Calculated properties

SrPbS₃ [R3m]; GGA-PBEsol; atomic volume 23.7 Å^3/atom
CaZn2P2 [P-3m1], -3% biaxial strain in the (10-10) plane; MACE-MPA-0+D3(BJ) (machine-learned potential); atomic volume 17.8 Å^3/atom; vs expt.: unstrained CaZn2P2 (P-3m1): volume = 19.31 Å³/atom (diffraction)
Ca3AsSb [Pm-3m]; PBE+D3(BJ); atomic volume 31.7 Å^3/atom
YGa₂AlP₄ [Pm]; DFT-LDA; atomic volume 22.1 Å^3/atom
NbHfO₄ [Cmmm], at 8 GPa; MACE-MPA-0 (machine-learned potential); atomic volume 12.1 Å^3/atom
Zn3S2Se [P3m1], +4.5% biaxial strain in the (0001) plane; PET-OMAD-S (machine-learned potential); atomic volume 21.5 Å^3/atom
AlBN2 [R3m]; GGA-PBEsol; atomic volume 8.2 Å^3/atom
sodium iodide [Fm-3m]; DFT-LDA; atomic volume 30.7 Å^3/atom; vs expt.: volume = 33.90 Å³/atom (diffraction)
Sr2TiSnO6 [P4/mmm]; GGA-PBEsol; atomic volume 12.6 Å^3/atom
MgHgSe₁₀ [C2/m]; GGA-PBEsol; atomic volume 24.3 Å^3/atom
Ag₃Cu₃Sn₂ [R3m]; PET-OMat-S (machine-learned potential); atomic volume 17.2 Å^3/atom
ScBN2 [P3m1], at 4 GPa; MACE-MPA-0 (machine-learned potential); atomic volume 9.8 Å^3/atom
Cd2SeTe [R3m], +2% biaxial strain in the (0001) plane; GGA-PBE; atomic volume 33.7 Å^3/atom
Zn3CdS2SeTe [Cm], +0.5% biaxial strain in the (001) plane; GGA-PBEsol; atomic volume 23.6 Å^3/atom
Ru₂Rh [Cmcm], -2.4% uniaxial strain along [100]; GGA-PBEsol; atomic volume 13.2 Å^3/atom
FeMo₂ [P-3m1], P-3m1 order with 50% unlike pairs; EAM (force field); atomic volume 14.4 Å^3/atom
NiCoB2 [P21/m], -1.5% uniaxial strain along [100]; PET-OMAD-S (machine-learned potential); atomic volume 7.6 Å^3/atom
SiSn [P3m1]; GGA-PBEsol; atomic volume 26.8 Å^3/atom
VTeO₃F [P2₁/m]; PBE+U; atomic volume 14.2 Å^3/atom
monoclinic soda ash, -0.75% biaxial strain in the (001) plane; PET-OMat-S+D3(BJ) (machine-learned potential); atomic volume 11.3 Å^3/atom; vs expt.: unstrained Na2CO3 (C2/m): volume = 11.56 Å³/atom (295 K, diffraction)
Hf₂ZrSiSe₈ [Amm2], at 1.5 GPa; PBE+D3(BJ); atomic volume 23.7 Å^3/atom
Hf2GeSiO8 [C2/m]; SevenNet-0 (machine-learned potential); atomic volume 10.7 Å^3/atom
brannerite-type thorium titanate; GGA-PBEsol; atomic volume 12.7 Å^3/atom; vs expt.: volume = 12.86 Å³/atom (diffraction)
Th₂ZnN₃ [Immm]; DFT-LDA; atomic volume 14.3 Å^3/atom
BaSb2O6 [P-31m], -2.4% biaxial strain in the (11-20) plane; GGA-PBEsol; atomic volume 15.3 Å^3/atom; vs expt.: unstrained BaSb2O6 (P-31m): volume = 15.59 Å³/atom (294 K, diffraction)
Hg₄S₃Se [Pm]; PET-OMat-S (machine-learned potential); atomic volume 27.9 Å^3/atom
ZnHgAsBr [P3m1]; DFT-LDA; atomic volume 26.1 Å^3/atom
InGaAlN₃ [P3m1], +2.4% uniaxial strain along [11-20]; SevenNet-l3i5 (machine-learned potential); atomic volume 12.9 Å^3/atom
InAgZr₂O₆ [I-42m]; MACE-MPA-0 (machine-learned potential); atomic volume 13.5 Å^3/atom
D03 Fe₃Ga; PET-OMat-S (machine-learned potential); atomic volume 11.9 Å^3/atom; vs expt.: Fe3Ga (Pm-3m): volume = 12.67 Å³/atom (diffraction)
IrAl₃ [R-3m]; vdW-DF-cx; atomic volume 15.3 Å^3/atom
CdHg₄S₅ [I-4m2], +4.5% uniaxial strain along [110]; Stillinger-Weber (force field); atomic volume 25.4 Å^3/atom